First-principles data

Compound	Space group	Case	Functional	Remark	Result	expt.
Fe₃Al	#225	arsenic-on-iron substitution (next to 8 Fe), 1-in-24 replacement	r²SCAN	doubtful	substitution energy 0.73 eV	-
Sc4Zn	I4/mmm	(101) surface, 6.4 Å film	HSE06	doubtful: it includes the strain energy of another functional's geometry	surface energy 1.36 J/m²	-
spinel ZnGa₂O₄	#227	-	HISS+SOC	-	computed widest gap near the Fermi level 5.453 eV; computed gap between filled and empty levels 5.453 eV	-
(110)-oriented Zr₂RuZn surface	#123	film thickness 11.5 Å	PET-MAD-S 1.6 (machine-learned potential)	-	surface energy 1.72 J/m²	-
HfPo	#194	-	EV93	-	density of states within about 0.4 eV of the Fermi level 0.441 states/eV per atom	-
Ta2Nb4CN5	C2/m	(100) surface, 11.3 Å film	GGA-PBEsol	-	work function 3.69 eV	-
Ag2HgSnSe2Te2	C2	Mn substituting for Ag, 1 in 8	r²SCAN+rVV10	doubtful: the moment doesn't fit the electron count, so bands are partly filled on this k-mesh	net spin moment of the cell 4.631 μB; largest spin moment on one atom 4.386 μB	-
Nb₃Bi	#223	lead-on-bismuth substitution, 1-in-8 replacement	optPBE-vdW	-	substitution energy 0.27 eV	-
PbCdSn2S4	C2/m	-	GGA-PBEsol	-	volume 23.4 Å³ per atom	-
delafossite AgInO₂	#166	-	HSE06	-	computed widest gap near the Fermi level 1.660 eV; computed gap between filled and empty levels 1.660 eV	optical gap 2.1 eV (from a Tauc plot, at an unstated temperature, by diffuse reflectance, on a powder)
Nb4WSe10	Cm	neutral Se vacancy (site 3 of 10), 45-atom cell	rev-vdW-DF2	-	density of states within about 0.4 eV of the Fermi level 0.656 states/eV per atom	-
Sr₂Au₂Sb	#127	-	HSE06	-	density of states within about 0.4 eV of the Fermi level 0.331 states/eV per atom	-
Zr₂Nb₂C₃	#166	-	MACE-MPA-0 (machine-learned potential)	without LO-TO splitting	highest zone-center phonon 621 cm⁻¹	-
(010)-oriented Sr₂ZnNBi surface	#11	film thickness 8.4 Å	r²SCAN	-	ionization energy 3.62 eV	-
In₈S₁₁Br	-	two-dimensional (2D) nanosheet	GGA-PBEsol	doubtful	work function 4.30 eV	-
Pt₅Ag₆	#12	-	r²SCAN	-	shortest distance between two atoms 2.718 Å	-
MgZn₂V₂O₈	#12	-	r²SCAN+D3(BJ)-ATM	-	mean electronic relative permittivity 4.133; long-wavelength refractive index (mean over directions) 2.033	-
(100)-oriented MnAl₃ surface	#136	film thickness 9.3 Å	GGA-PBEsol	-	computed band gap 0.00 eV	bulk MnAl3 (phase not stated): band gap 0 eV (metallic, no gap)
(100)-oriented HfS surface	#109	film thickness 11.8 Å	r²SCAN	-	surface energy 1.73 J/m²	-
Mg3Sc4Ru	P4/mmm	-	r²SCAN+SOC	doubtful: it includes the strain energy of another functional's geometry	formation energy -0.24 eV per atom	-
V₂Fe₃Pt₃	#47	neutral platinum on the vanadium site, 32-atom supercell	BEEF-vdW	doubtful	density of states within about 0.4 eV of the Fermi level 0.787 states/eV per atom; spin polarisation near the Fermi level -68.45 %; net spin moment of the cell 19.08 μB; largest spin moment on one atom 2.736 μB	-
Mo2BC	Cmcm	(100) surface, 7.7 Å film	HSE06	-	density of states within about 0.2 eV of the Fermi level 0.366 states/eV per atom	-
Ni₃Cu₂Al	#12	-	HSE06	doubtful	computed band gap 0.00 eV	-
SiP	-	aluminum-on-silicon substitution in a sheet, 1-in-32 replacement	GGA-PBEsol	-	net spin moment of the cell 1 μB; largest spin moment on one atom 0.076 μB	-